{"compound": "lanthanum ferrite", "space_group": "Imma, No. 74", "method": "GGA-PBEsol", "remark": "doubtful", "formation energy from the elements [eV per atom]": -2.50, "observed": "LaFeO3 (Pnma): formation enthalpy = -1374 kJ/mol (298 K)"}
{"compound": "iron monoboride", "space_group": "P-6m2, No. 187", "system": "-0.75% uniaxial strain along [1-100]", "method": "PBEsol+DMFT", "maximum dynamically screened moment of a d shell in the paramagnetic state [μ_B]": 0.177, "max. instantaneous d moment [μ_B]": 1.638, "quasiparticle mass enhancement 1/Z": 1.391}
{"compound": "pyrochlore Y2V2O7", "system": "at 1.5 GPa", "method": "GGA-PBEsol", "volume [Å^3/atom]": 11.1}
{"compound": "Ba3ZnTaNbO9", "space_group": "P3m1, No. 156", "method": "MACE-MPA-0 (machine-learned potential)", "remark": "without LO-TO splitting", "ω_max(Γ) [cm⁻¹]": 758}
{"compound": "RhCo3O", "space_group": "Pm-3m", "method": "GGA-PBEsol", "mass per unit volume [g/cc]": 9.264, "mean nearest-neighbour distance [Å]": 2.034, "a-axis lattice constant [Å]": 3.756, "mean bond length between the O site and its 6 nearest neighbours [Å]": 1.878}
{"compound": "MgZn2SSe2", "space_group": "Cmc2_1, No. 36", "method": "r2SCANh", "computed bandgap energy [eV]": 3.31}
{"compound": "C9Fe3O9Te2", "space_group": "P-1", "system": "at 1.5 GPa", "method": "DFT-LDA", "remark": "doubtful", "hole effective mass (harmonic mean over directions) [m₀]": 5.203}
{"compound": "TaFe6Al", "space_group": "P4/mmm, No. 123", "method": "GGA-PBEsol", "mass per unit volume [g/cc]": 9.421, "mean nearest-neighbour distance [Å]": 2.511, "a-axis lattice constant [Å]": 3.551, "c-axis lattice parameter [Å]": 7.590, "mean bond length between the Al site and its 12 nearest neighbours [Å]": 2.528}
{"compound": "KTiSe2", "space_group": "C2/c", "method": "GGA-PBEsol", "volume [Å^3/atom]": 29.5}
{"compound": "Sr2Mo2CP2", "space_group": "C2/m, No. 12", "system": "+2% biaxial strain in the (100) plane", "method": "MGGAC", "computed bandgap energy [eV]": 0.00}
{"compound": "Ga4PAsSb2", "space_group": "Amm2, No. 38", "system": "at 0.5 GPa", "method": "HSE", "first-shell Ga bond distance (max.) [Å]": 2.616, "ΔV/V [%]": -0.888}
{"compound": "MoPt2-type VNi2", "system": "+1.5% shear strain between [010] and [100]", "method": "HSE", "computed bandgap energy [eV]": 0.00}